Calculations on 1T-Se₂Sn (space group P3̄m1) with r2SCAN meta-GGA yield a harmonic mean of the directional hole effective masses of 0.522 m0.
Calculations on AgP2BiSe6 (space group P21) with DFT (PBE) yield an average distance from Ag to its 6 nearest neighbors of 3.069 Å.
With DFT (PBE), we obtain for a substitutional Ta impurity at the W site in Ge₂W (space group Immm) (biaxial ε_∥ = +0.8% on (100), doping level 1/9) a unit cell dimension a of 3.336 Å, a b-axis lattice constant of 3.370 Å, a lattice constant c of 8.357 Å, an average bond length at the dopant site (10 nearest neighbors) of 2.762 Å and a ΔV_atom/V_atom of 0.307 %.
With DFT (PBEsol), we obtain for Ga₂NP (space group P3m1) an atomic volume of 15.5 Å³ per atom.
With DFT (PBEsol), we obtain for a neutral Mg-on-Zn antisite defect in ordered Mg₀.₇₅Zn₀.₂₅O (space group Pm3̄m) (32-atom simulation cell) an average outward movement of the atoms coordinating the defect site of -0.025 Å and a largest displacement of a host atom of 0.025 Å.
Calculations on AsBiInSb (space group R3m) with r2SCAN meta-GGA yield a DOS within ~0.2 eV of E_F of 0.569 states/eV per atom.
In the lab, Te (P3221) shows a band gap of 0.33 eV. Calculations on trigonal Te (space group P3₂21) with LAK (remark: doubtful: it relaxed to a cell whose proportions differ from the given one's by over 8%) yield a theoretical band gap of 0.98 eV.
With r2SCAN meta-GGA, we obtain for a (101̄0)-oriented surface of 2H-Si₀.₅Ge₀.₅ (6.8 Å thick hydrogen-passivated film) an electron affinity χ of 3.39 eV.
In the lab, SZn (R3m) shows a = 3.82, c = 28.08 Å (9R) and a density of 4.13 g/cm³ (matraite (3R), calculated from cell for pure SZn, X-ray). With DFT (PBE), we obtain for 9R-SZn (space group R3m) a unit cell dimension a of 3.843 Å, a lattice constant c of 28.32 Å, a calculated density of 4.019 g cm⁻³, a mean nearest-neighbour (NN) spacing of 2.355 Å and a minimum distance between any two atoms of 2.354 Å.
With PBE+D3(BJ), we obtain for a substitutional Sb impurity at the Si site (site 3 of 3) in O₂Si (space group C2) (1-in-8 replacement) a net spin magnetization integrated over the cell of 1 Bohr magnetons and a maximum spin magnetic moment on a single atom of 0.330 Bohr magnetons.
Calculations on a (101̄0)-oriented surface of NiPd (space group R3̄m) (t_film = 6.2 Å) with DFT (PBE) yield a surface energy of 1.62 J/m².
Calculations on the (010) surface of SnSiO4 (space group Cmmm) (6.5 Å film) with HSE06@PBE yield a VBM depth below vacuum of 8.87 eV.
In the lab, Al (Fm-3m) shows a volume of 16.41 Å³/atom (diffraction). Calculations on hcp Al (space group P6₃/mmc) with WC yield an atomic volume of 16.4 Å³ per atom.
In the lab, LiO3Ta (R3c) shows a band gap of 4.7 eV. Calculations on LiNbO3-type LiO₃Ta with PBE0@PBE yield a theoretical band gap of 6.39 eV.
Experimentally, AlO3Y (Pnma) has a bulk modulus of 192 GPa (isothermal equation of state from diffraction to 8.8 GPa). With DFT (PBE), we obtain for AlO₃Y (space group R32) a bulk modulus of 171 GPa.
With DFT (PBE), we obtain for C₃GeSi₄ (space group P4̄3m) a G_Hill of 109.0 GPa, a Young's modulus (Voigt–Reuss–Hill average) of 264.3 GPa, a mixing energy relative to SiGe and SiC in the F4̄3m structure of 404.0 meV atom⁻¹, a VRH Poisson's ratio of 0.212, a Vickers hardness predicted by an empirical model of 16.46 GPa and a speed of sound (longitudinal, polycrystalline) of 9.143 km/s.
Calculations on the (001) surface of rock-salt ScN (space group Fm-3m) (18.1 Å film) with SevenNet-l3i5 (machine-learned potential) yield a surface energy of 1.12 J/m².
With DFT (PBE), we obtain for a (101̄0)-oriented surface of NTa (space group P6₃/mmc) (t_film = 10.0 Å) (remark: doubtful: it includes the strain energy of another functional's geometry) a surface energy of 2.36 J/m².
With vdW-DF2, we obtain for a (110)-oriented surface of CoMn₂Pd (space group P4/mmm) (t_film = 8.3 Å) a magnetization M of 2.28 μ_B/atom.
With DFT (PBEsol), we obtain for Cd substituting for In (site 3 of 3) in InAlN2 (space group P3m1) (16.7% Cd) (remark: doubtful: the moment doesn't fit the electron count, so bands are partly filled on this k-mesh) a net spin magnetization integrated over the cell of 0.519 Bohr magnetons and a maximum spin magnetic moment on a single atom of 0.318 Bohr magnetons.
Calculations on a (100)-oriented surface of ordered Ga₀.₅Al₀.₅N (space group Pmn2₁) (t_film = 9.4 Å) with DFT (PBE) yield a VBM depth below vacuum of 5.86 eV.
With RPBE, we obtain for the (110) surface of α-CsCl (space group Pm-3m) (5.6 Å film) an electron affinity χ of 0.92 eV.
With r2SCAN meta-GGA, we obtain for a sheet of HfZr2TaS8 a work function of 5.28 eV.
Calculations on a (112̄0)-oriented surface of CoNiSi₄ (space group R3̄m) (t_film = 5.7 Å) with DFT (PBE) yield a work function of 4.88 eV.
With PBE0@PBE, we obtain for ordered Sn₀.₇₅Si₀.₂₅O₂ (space group Cmmm) a theoretical largest energy gap near the Fermi level of 3.469 eV and a theoretical energy of the lowest unoccupied state relative to the highest occupied state of 3.469 eV.
With DFT (PBEsol), we obtain for the (11-20) surface of RhCo (space group P-6m2) (9.2 Å film) a work function of 4.61 eV.
Experiment gives BrRb (Fm-3m) a = 6.85 Å. With DFT (PBEsol), we obtain for rock-salt BrRb (space group Fm3̄m) a unit cell dimension a of 6.814 Å.
With r2SCAN+D3(BJ)-ATM, we obtain for a substitutional N impurity at the O site in Li₂O₂Pd (space group Immm) (10% N substitution) a theoretical largest energy gap near the Fermi level of 0.934 eV and a theoretical energy of the lowest unoccupied state relative to the highest occupied state of 0.934 eV.
With DFT (PBE), we obtain for the (100) surface of rutile HfO2 (space group P42/mnm) (4.9 Å film) a surface energy of 1.15 J/m².
Calculations on Ga2SeS (space group P63mc) (under -1.5% of biaxial strain in the (0001) plane) with PW91 yield a theoretical largest energy gap near the Fermi level of 1.415 eV and a theoretical energy of the lowest unoccupied state relative to the highest occupied state of 1.415 eV.
With DFT (PBEsol), we obtain for the (010) surface of HfTiN (space group Cmmm) (3.7 Å film) a work function of 3.78 eV.
Calculations on a (101̄0)-oriented surface of GaPtY (space group P6̄2m) (t_film = 18.9 Å) with r2SCAN meta-GGA yield a mean nearest-neighbour (NN) spacing of 2.739 Å, a film thickness t from the outermost nuclear positions of 17.52 Å and a minimum distance between any two atoms of 2.621 Å.